SrMnBi2 in I-4m2, at 1.5 GPa by SevenNet-l3i5 (machine-learned potential) → mean atomic volume 29 Å³/atom [experiment: SrMnBi2 (I4/mmm) at ambient pressure: volume = 30.32 Å³/atom (diffraction)]
trigonal Ge1 S3 Tl1 in P-31m, trigonal by LDA → mean atomic volume 22 Å³/atom
Ta3Al4 in I4/mmm by r2SCAN → mean atomic volume 17 Å³/atom
NbPt3 in P21/m, -1.2% biaxial strain in the (010) plane by PET-OMat-S (machine-learned potential) → mean atomic volume 16 Å³/atom [experiment: unstrained NbPt3 (P21/m): volume = 15.35 Å³/atom (diffraction)]
hexagonal Ge2 Mo1 in P6222, hexagonal by PBEsol → mean atomic volume 15 Å³/atom [experiment: Ge2 Mo1 (Pnma): volume = 15.65 Å³/atom (diffraction)]
tetragonal Al1 Cr1 O6 Y2 in P4/mmm, tetragonal by CHGNet 0.3.0 (machine-learned potential) (remark: not the ground state) → mean atomic volume 11 Å³/atom
orthorhombic Ag1 Ge2 P3 in Imm2, orthorhombic by r2SCAN-L → mean atomic volume 21 Å³/atom
Co6NiGe4 in P3m1 by HSE06 (remark: doubtful) → mean atomic volume 13 Å³/atom
monoclinic Nb2 Pd1 Se6 in C2/m, monoclinic, under biaxial strain of -0.75% in the (100) plane by rev-vdW-DF2 → mean atomic volume 21 Å³/atom
cubic Cr1 Zn1 in Pm-3m, cubic by MACE-MPA-0 (machine-learned potential) → mean atomic volume 14 Å³/atom
La4Zn4Al3In in Pm, -1.5% uniaxial strain along [100] by HISS → mean atomic volume 24 Å³/atom
trigonal Nb1 Ni2 Ti1 Zn2 in P-3m1, trigonal, under biaxial strain of -1.5% in the (0001) plane by r2SCAN → mean atomic volume 13 Å³/atom
cubic Ir1 V7 in Im-3m, cubic by PBEsol → mean atomic volume 13 Å³/atom
sphalerite ZnTe by PBEsol → mean atomic volume 28 Å³/atom [experiment: volume = 28.08 Å³/atom (diffraction)]
tetragonal S4 Si1 Zn2 in I-42d, tetragonal by SevenNet-0 (machine-learned potential) → mean atomic volume 21 Å³/atom
tetragonal Al1 Cr1 Ga2 Rh4 in P4/mmm, tetragonal, at 9 GPa by MACE-MPA-0 (machine-learned potential) → mean atomic volume 13 Å³/atom
orthorhombic Ge4 La2 Li1 Ni1 in Amm2, orthorhombic by PBEsol → mean atomic volume 19 Å³/atom
Ag3Sn4 in R-3m by PBEsol → mean atomic volume 22 Å³/atom
tetragonal Ba2 N2 Os1 in I4/mmm, tetragonal by HSE06 → mean atomic volume 23 Å³/atom
monoclinic Ag2 Cd1 S2 Se2 Si1 in C2, monoclinic by r2SCAN → mean atomic volume 24 Å³/atom
orthorhombic Cd1 Cu2 S4 Si1 in Pmn21, orthorhombic by SevenNet-l3i5 (machine-learned potential) → mean atomic volume 20 Å³/atom [experiment: volume = 19.24 Å³/atom (diffraction)]
tetragonal Fe6 N1 Sc2 in P4/mmm, tetragonal by PET-OMat-S (machine-learned potential) → mean atomic volume 12 Å³/atom
cubic perovskite BaZrO3 by HISS → mean atomic volume 15 Å³/atom [experiment: volume = 14.73 Å³/atom (diffraction)]
orthorhombic O2 S1 in Aea2, orthorhombic by rev-vdW-DF2 → mean atomic volume 17 Å³/atom [experiment: volume = 18.45 Å³/atom (143 K, diffraction)]
LuRu in Pm-3m by PET-OMat-S (machine-learned potential) → mean atomic volume 18 Å³/atom [experiment: volume = 18.45 Å³/atom (diffraction)]
rhombohedral Cu1 O3 Pt1 in R-3, rhombohedral by PBEsol → mean atomic volume 11 Å³/atom
tetragonal Co1 Cu1 O4 in I41md, tetragonal, at 4 GPa by r2SCAN → mean atomic volume 9 Å³/atom
trigonal Co5 Ni1 Pd4 in P3m1, trigonal by PET-OMat-S (machine-learned potential) → mean atomic volume 13 Å³/atom
tetragonal Cr1 Ge1 Rh2 in I4/mmm, tetragonal by PBEsol → mean atomic volume 13 Å³/atom
hexagonal Ge1 Sn1 in P63/mmc, hexagonal by PET-OMAD-S (machine-learned potential) → mean atomic volume 24 Å³/atom
rhombohedral Fe2 Sb3 in R-3c, rhombohedral, under biaxial strain of -0.75% in the (0001) plane by PBEsol → mean atomic volume 19 Å³/atom
tetragonal As1 Pb1 Pd5 in P4/mmm, tetragonal, under biaxial strain of -2.4% in the (001) plane by PET-MAD-S 1.6 (machine-learned potential) → mean atomic volume 16 Å³/atom